First-principles data

- Zr₂SiAs₃ (P4̄m2): DFT (r2SCAN) crystallographic density Dx 6.49 g/cm^3, ΔE vs. competing phases 33 meV atom⁻¹, E_coh per atom 5.01 eV per atom, D(EF) 0.26 per eV per atom
- α-GaPO₄ (P3₁21): G0W0@r²SCAN theoretical Eg^QP (G₀W₀) 8.32 eV; vs experimental value: band gap 7.1 eV
- V40BC16 (P1), no spin: DFT (r2SCAN) volume per atom 11 Å3/atom
- Sc6GaS4 (Cmcm): DFT (PBEsol) bulk modulus 98 GPa
- L12 AgAu₃ (211) (Pm3̄m): DFT (r2SCAN) E_vac − EF 4.9 eV
- HfV₃O₉ (P2₁/c): r²SCANh theoretical band gap Eg 2.6 eV
- Sc₂NiAg (P4/mmm): DFT (r2SCAN) mean energy for a set of vacant lattice sites 1.04 eV
- Yb₂Te₅O₁₃ (P1̄): DFT (r2SCAN) elongation of the equilibrium crystal habit 1.36, Wulff shape flatness 1.83, Wulff area fraction of the main facet family 47 %, ⟨γ⟩_Wulff 0.36 J/m², formation energy of a 5-nanometer particle -1.684 eV per atom, equilibrium morphology sphericity 0.80